First-principles data

Formula; Space group; System; observed; Method; Result
nickel monoxide (NiO); -; two-dimensional crystal; -; DFT-PBEsol; WF 4.97 eV
hafnium zirconate (HfZrO4); P-4m2, #115; +1% biaxial strain in the (001) plane; -; DFT-PBEsol; mean atomic volume 11.1 Å3/atom
CGe2Si3; P3m1, #156; at 4 GPa; -; GFN1-xTB (tight binding); density of states within about 0.2 eV of the Fermi energy 0.103 states/eV per atom
copper zinc tin sulfide (Cu2ZnSnS4); I-4, #82; +0.8% biaxial strain in the (001) plane; unstrained Cu2ZnSnS4 (I-4): volume = 20.02 Å³/atom (293 K, diffraction); MACE-MPA-0 (machine-learned potential); mean atomic volume 20.5 Å3/atom